First-principles data

According to r2SCAN+U, Cr2O7Y2 [I41/a, no. 88] has a maximum on-site magnetic moment of 1.76 μB, a saturation magnetisation μ_0M_s of 0.38 T and an E(lowest non-FM order) − E(FM) of 17 meV per magnetic atom.
According to r2SCAN+rVV10, AgSb2TaTe6 [P-3, no. 147] has a density of 7.24 g/cc, an energy relative to competing phases of 47 meV per atom, an atomization energy per atom of 3.38 eV atom⁻¹ and a Fermi-level density of states of 0.52 per eV per atom.
According to HSEsol, Br2Cl9Cs4ISb2 [P4/mmm, no. 123] has a theoretical minimum direct band gap of 0.54 eV and a density of 3.80 g/cc.
At the r2SCAN+rVV10 level, Sc2Te5V [P-3m1, no. 164] shows a density of 5.69 g/cc, an energy relative to competing phases of 81 meV per atom, an atomization energy per atom of 4.26 eV atom⁻¹ and a Fermi-level density of states of 0.31 per eV per atom.
According to r2SCAN, MnAlO3(OH) [Pm] has a density of 4.37 g/cc, an energy relative to competing phases of 37 meV per atom and an atomization energy per atom of 5.18 eV atom⁻¹.
According to r2SCAN, BeMg2O3 [Cmc21, no. 36] has a density of 3.00 g/cc, an energy relative to competing phases of 109 meV per atom and an atomization energy per atom of 5.49 eV atom⁻¹.
At the PET-MAD, harmonic, on a structure that the potential relaxed and DFT didn't level, Se5Ti2 [P21/m, no. 11] shows a lowest zone-center optical phonon frequency (MLIP, imaginary shown as negative) of 47 cm^-1, a maximum phonon frequency at Γ from a machine-learned interatomic potential (no NAC) of 337 cm^-1, a lowest cell-doubling zone-boundary phonon frequency (MLIP, imaginary modes shown as negative) of 21 cm^-1, a wavenumber of the largest imaginary mode from a machine-learned force field (written as negative, 0 if absent) of 0 cm^-1, a MLIP maximum phonon frequency of 338 cm^-1 and an average phonon frequency from a machine-learning interatomic potential of 161 cm^-1.
At the r2SCAN+rVV10 level, Sc2Te3 [R-3c, no. 167] shows a G-modulus of 27 GPa and an E of 69 GPa.
According to r2SCAN, BaCu2S3Sr [P21, no. 4] has an average volume per atom of 22.3 Å³ per atom.
At the r2SCAN level, Mn2AlSn3Si3 [I4mm] shows a bulk modulus K of 85 GPa.
At the r2SCAN level, GeNi5Ti [I4mm, no. 107] shows a density of 8.55 g/cc, an energy relative to competing phases of 29 meV per atom, an atomization energy per atom of 4.91 eV atom⁻¹ and a Fermi-level density of states of 0.36 per eV per atom.
At the r2SCAN level, Cu2O4Si [I-42m, no. 121] shows an average volume per atom of 11.4 Å³ per atom.
At the derived from DFT (r2SCAN) level, ordered PtSe0.5S0.5 [P-4m2, no. 115] shows a band gap of the r2SCAN starting point for G0W0 of 0.59 eV.
At the r2SCANh level, Ba4Sm4Zn4Mn2Fe2O21 [P-4m2] shows a density of 6.99 g/cc.
According to r2SCAN+rVV10, Ga2O3Sn [P21/m, no. 11] has an E_form of -1.49 eV atom⁻¹.
According to r2SCANh, HfN3Ta [Pnma, no. 62] has a magnetic moment per atom of 0.00 μ_B/atom.
According to r2SCAN, NiAs-type SV (without spin polarization) has an average volume per atom of 13.2 Å³ per atom. Measurements on SV (P63/mmc) find a volume of 14.21 Å³/atom (diffraction).
At the r2SCAN+U level, Zn2CoMnO4 [P3m1] shows a spin-spiral stabilization energy relative to the most stable collinear configuration of 3.4 meV per magnetic atom.
At the r2SCAN level, AlLi4Pm2Tl [R-3m, no. 166] (remark: 4f levels left out) shows a theoretical band gap of 0.00 eV.
At the PBEsol level, N6Nb4V [P-6c2, no. 188] shows a G-modulus of 178 GPa and an E of 441 GPa.
At the r2SCAN+rVV10 level, CrIn2Te6 [P21/c, no. 14] shows a maximum on-site magnetic moment of 3.05 μB, a saturation magnetisation μ_0M_s of 0.00 T and an E(lowest non-FM order) − E(FM) of -70.3 meV per magnetic atom.
According to r2SCAN, the (10-10) surface of ZrTi3Cr2Mn6 [P3m1] has a surface formation energy of 2.00 J m⁻².
At the r2SCAN+rVV10 level, Th2PaAuAs2 [P-3m1] (no spin) shows a G-modulus of 40 GPa and an E of 107 GPa.
At the r2SCAN level, the Be4N4Si (010) surface [Pmm2, no. 25] (remark: may be polar) shows a surface formation energy of 3.00 J m⁻².
According to r2SCAN+rVV10, CrSiO4(TeO3) [R3] has an E_form of -1.87 eV atom⁻¹.
At the r2SCAN level, N4TbTiV [Pnma, no. 62] shows a density of 6.16 g/cc.
According to r2SCAN, orthorhombic CaFeO3 has a maximum on-site magnetic moment of 3.44 μB, a saturation magnetisation μ_0M_s of 0.00 T and an E(lowest non-FM order) − E(FM) of -6 meV per magnetic atom. When it is measured, the ordered moment is 3.5 μB (for Fe, the larger of two Fe moments, in a spiral model, at 15 K, by neutron diffraction, on a powder).
According to r2SCAN, GeInSi [C2/m, no. 12] has a magnetic moment per atom of 0.00 μ_B/atom.
At the r2SCAN level, Ba2Al2Te5 [P1] shows an average volume per atom of 39.7 Å³ per atom.
At the r2SCAN level, CaS2 [Pa-3] shows a theoretical minimum direct band gap of 2.99 eV.
According to r2SCAN+rVV10, OSeTe [R-3m, no. 166] has a magnetic moment per atom of 0.00 μ_B/atom.
At the r2SCAN+rVV10 level, AlSb4Y3 [Pmm2, no. 25] (without spin polarization) shows a density of 5.45 g/cc, an atomization energy per atom of 4.47 eV atom⁻¹ and a Fermi-level density of states of 0.272 per eV per atom.